Computed values

| Crystal | Space group | Case | Functional | Remark | Result | measured |
|---|---|---|---|---|---|---|
| tetragonal TeI2 | P42/mnm, tetragonal | - | rev-vdW-DF2 | - | harmonic mean of the directional hole effective masses 0.481 m0 | - |
| sperrylite (PtAs2) | - | - | PBE | doubtful: the gap is so narrow that the bands may be crossed or inverted | theoretical direct band gap 0.783 eV | - |
| trigonal ZrPt2S5Se | P3m1, trigonal | on the lattice of Hf2ZrS5Se | PBE+D3(BJ) | - | average nearest-neighbor distance 2.472 angstrom; mean distance d_avg of the 6 nearest atoms from the Pt site 2.435 angstrom | - |
| rhombohedral Al2GaInO6 | R3, rhombohedral | - | LDA | - | bulk modulus B0 219 GPa | - |
| InGaN2 | R3m | +0.5% uniaxial strain along [0001] | PBEsol | - | lattice parameter along the a axis 3.346 angstrom; c-axis lattice parameter 16.63 angstrom; mass density 6.566 g/cc; average nearest-neighbor distance 1.995 angstrom; minimum first-shell distance around In 2.108 angstrom; longest In bond length in the first coordination shell 2.172 angstrom | - |
| monoclinic Al2In2S3Se | Pm, monoclinic | -0.75% biaxial strain in the (010) plane | PBEsol | - | mean atomic volume 21.9 Å3/atom | - |
| karelianite (V2O3) | - | - | PW91 | - | theoretical band-gap energy 0.00 eV | V2O3 (C2/c): band gap = 0.6 eV (at an unstated temperature) |
| orthorhombic MoTiSi4 | Amm2, orthorhombic | +3% biaxial strain in the (001) plane | LDA | - | DOS within ~0.2 eV of EF 0.709 states/eV per atom | - |